First-principles data

- Y₄PtAl₃ (Pmm2), point defect Ir_Pt, 1 in every 4 substituted: DFT (r2SCAN) a 3.903 Å, b 4.399 Å, unit cell dimension c 11.25 Å, average bond length at the dopant site (9 nearest neighbors) 2.924 Å, volume change per atom -0.150 %
- Ni₃AuO (Pm3̄m), point defect Ga_Au, 1 in every 7 substituted: DFT (r2SCAN) a 3.823 Å, average bond length at the dopant site (12 nearest neighbors) 2.636 Å, volume change per atom -0.696 %
- MgV2Cl6 (C2/m): r2SCAN+D3(BJ) (remark: not the ground state) a 13.09 Å, b 3.618 Å, unit cell dimension c 8.500 Å, density 2.886 g/cc, mean nearest-neighbour distance 2.484 Å, lattice angle β of the conventional cell 104.2 °
- LaGaGe (P3m1), Cu substituting for Ga, 1 in 8: DFT (r2SCAN) a 4.229 Å, unit cell dimension c 4.534 Å, average bond length at the dopant site (3 nearest neighbors) 2.381 Å, volume change per atom -1.343 %
- fergusonite LaNbO4 (C2/c), Mo substituting for La, 1 in 4: DFT-PBEsol a 7.767 Å, b 11.45 Å, unit cell dimension c 5.373 Å, average bond length at the dopant site (8 nearest neighbors) 2.369 Å, volume change per atom -4.352 %
- A15 Nb₃In, point defect W_Nb, 1 in every 24 substituted: DFT (r2SCAN) a 5.297 Å, average bond length at the dopant site (14 nearest neighbors) 3.054 Å, volume change per atom -0.537 %
- L12 NbRu₃, point defect Hf_Nb, 1 in every 8 substituted: DFT (r2SCAN) a 3.878 Å, average bond length at the dopant site (12 nearest neighbors) 2.781 Å, volume change per atom 0.542 %
- Hf₅ZrRu₆ (Cmmm): DFT (r2SCAN) a 4.576 Å, b 13.73 Å, unit cell dimension c 6.463 Å
- Ca₆O₅F (C2/m), point defect Se_O (site 3 of 3), 1 in every 15 substituted: DFT (r2SCAN) a 5.983 Å, b 10.34 Å, unit cell dimension c 6.001 Å, average bond length at the dopant site (6 nearest neighbors) 2.637 Å, volume change per atom 5.262 %
- Si₂SSe₃ (Cm), point defect As_Se (site 3 of 3), 1 in every 18 substituted: HSE06+D3 a 11.97 Å, b 5.773 Å, unit cell dimension c 5.738 Å, average bond length at the dopant site (2 nearest neighbors) 2.351 Å, volume change per atom -0.320 %
- VSbO₅ (C2/c): DFT (r2SCAN) a 7.100 Å, b 8.627 Å, unit cell dimension c 7.206 Å
- TaVSi (P4/nmm): DFT (r2SCAN) a 3.535 Å, unit cell dimension c 6.967 Å, density 9.916 g/cc, mean nearest-neighbour distance 2.540 Å, shortest interatomic contact 2.500 Å
- CsRbH2 (P4/mmm): DFT (r2SCAN) a 3.704 Å, unit cell dimension c 7.406 Å
- palmierite-type strontium orthovanadate, point defect Zn_V, 1 in every 4 substituted: DFT (r2SCAN) a 5.582 Å, unit cell dimension c 20.34 Å, volume change per atom 0.133 %
- MnPt₂Ni₅ (Pmmm): DFT-PBEsol a 3.608 Å, b 3.628 Å, unit cell dimension c 7.251 Å
- Ge3Si3C8 (R3m), P substituting for Si (site 2 of 3), 8.33% P: DFT (r2SCAN) a 3.093 Å, unit cell dimension c 52.84 Å, average bond length at the dopant site (4 nearest neighbors) 1.832 Å, volume change per atom -0.245 %
- YbAl₂Si₂ (P3̄m1): DFT (r2SCAN) a 4.138 Å, unit cell dimension c 6.773 Å [measured: a = 4.156, c = 6.914 Å (powder, X-ray diffraction)]
- MnCoNi2Al4 (P4/mmm): DFT-PBEsol a 2.872 Å, unit cell dimension c 5.654 Å, density 6.038 g/cc, mean nearest-neighbour distance 2.463 Å, average bond length from Mn to its 12 closest atoms 2.585 Å, average bond length from Co to its 12 closest atoms 2.585 Å
- BaPtCu (P-6m2), Sr substituting for Ba, 1 in 8: DFT (r2SCAN) a 4.347 Å, unit cell dimension c 4.469 Å, average bond length at the dopant site (12 nearest neighbors) 3.330 Å, volume change per atom -1.144 %
- PbFCl-type terbium oxychloride, point defect F_O, 1 in every 8 substituted: DFT-PBEsol a 3.885 Å, unit cell dimension c 6.651 Å, average bond length at the dopant site (4 nearest neighbors) 2.354 Å, volume change per atom 1.106 %
- In₅Ga₃Te₄Se₄ (Cm): r2SCAN+D3(BJ) a 12.92 Å, b 4.127 Å, unit cell dimension c 17.67 Å
- D03 Fe₃Ga (Fm3̄m), point defect Cu_Fe (next to 8 Fe), 1 in every 24 substituted: DFT (r2SCAN) a 5.796 Å, average bond length at the dopant site (8 nearest neighbors) 2.489 Å, volume change per atom 0.078 %
- Cs₂La₂SSe₃ (P3m1), point defect Bi_Se (site 3 of 3), 1 in every 12 substituted: DFT (r2SCAN) a 4.452 Å, unit cell dimension c 16.79 Å, average bond length at the dopant site (3 nearest neighbors) 3.309 Å, volume change per atom 1.623 %
- orthorhombic Cu2GeSe3 (Imm2), Ti substituting for Cu, 1 in 10: DFT (r2SCAN) a 4.093 Å, b 11.75 Å, unit cell dimension c 5.503 Å, average bond length at the dopant site (4 nearest neighbors) 2.507 Å, volume change per atom 2.286 %